First-principles data

formula & symmetry & system & functional & remark & result & expt. \\
\hline
MoAl$_3$ & #221 & - & PBEsol & - & net magnetization 0.19 μB/atom & - \\
ZrTiN2 & P4/mmm & - & PET-OMAD-S (machine-learned potential) & - & Hill shear modulus 145.3 GPa; polycrystalline Young's modulus (Hill) 366.8 GPa; maximum phonon frequency at Γ (simulation cell) 586.8 1/cm; mixing energy relative to TiN and ZrN in the Fm$\bar{3}$m structure 76.44 meV per atom; Voigt-Reuss-Hill Poisson ratio ν$_{VRH}$ 0.262; v$_L$ (polycrystal) 8.315 km/s & - \\
Ir$_3$Rh & #187 & - & PBE & - & DOS within ~0.2 eV of E$_F$ 1.307 states/eV per atom & - \\
beta-cristobalite silicon dioxide & #122 & - & revPBE & - & calculated bandgap 6.21 eV & SiO2 (phase not stated): band gap = 9.0 eV (300 K) \\
InAlP$_2$ & #156 & (0001) biaxial strain, ε = +1.6% & PBE+SOC & - & calculated bandgap 1.46 eV & In0.5Al0.5P (zincblende random alloy, F-43m): smallest direct gap = 2.6 eV (film, low-temperature optical absorption) \\
InAlSb2 & P-4m2 & on the lattice of GaAlSb2 & vdW-DF-cx & doubtful & effective mass of electrons 0.26 m_e & - \\
Nb (niobium metal) & - & (001) biaxial strain, ε = -0.75% & PBEsol & - & volume per atom 17.4 A^3/atom & unstrained Nb (Im-3m): volume = 17.98 Å³/atom (diffraction) \\
CsCl-type LiAg & Pm-3m & +2% biaxial strain in the (110) plane, other dimensions held & PBEsol & - & DOS within ~0.2 eV of E$_F$ 0.294 states/eV per atom; mean magnitude of the group velocity on the Fermi surface 10.12 10⁵ m/s; Drude ħω_p (rms average over x, y and z) 7.501 eV; direction-averaged ρλ 9.749 10⁻¹⁶ Ω m²; energy difference ΔE with respect to the unstrained lattice 3.890 meV per atom; average in-plane stress (tensile positive) 1.953 GPa & - \\
rock-salt rubidium chloride & - & under 0.5 GPa pressure & PBEsol & - & calculated E$_g$ (direct) 4.986 eV & RbCl (Fm-3m) at ambient pressure: band gap = 8.29 eV \\
Al$_3$NAs$_2$ & #119 & - & PET-OMAD-S (machine-learned potential) & - & bulk modulus K 91 GPa & - \\
InAlPAs & #156 & under biaxial strain of +2.4% in the (0001) plane, other dimensions fixed & PBE & - & calculated bandgap 1.02 eV & - \\
WC-type niobium mononitride & - & (11$\bar{2}$0) biaxial strain, ε = +2% & r²SCAN & - & calculated bandgap 0.00 eV & unstrained NbN (δ, cubic, Fm-3m): band gap = 0 eV (a metal, no gap) \\
B$_2$NAs & #115 & - & revPBE & - & ΔH$_f$ 0.19 eV per atom & - \\
WSiC$_2$ & #115 & - & revPBE & doubtful: it includes the strain energy of another functional's geometry & ΔH$_f$ 0.44 eV per atom & - \\
Ag (elemental silver) & - & +3% [110]/[001] shear strain & SCC-DFTB (tight binding) & - & calculated bandgap 0.00 eV & unstrained Ag (Fm-3m): band gap = 0 eV (a metal, no gap) \\
RuCoSi$_2$ & #123 & using the RuCoAl$_2$ cell parameters & PBEsol & - & elastic stiffness c13 123.8 GPa; elastic stiffness c33 249.4 GPa; elastic stiffness c44 46.57 GPa; Voigt-Reuss-Hill Poisson ratio ν$_{VRH}$ 0.352; v$_L$ (polycrystal) 5.891 km/s; polycrystalline transverse sound velocity 2.815 km/s & - \\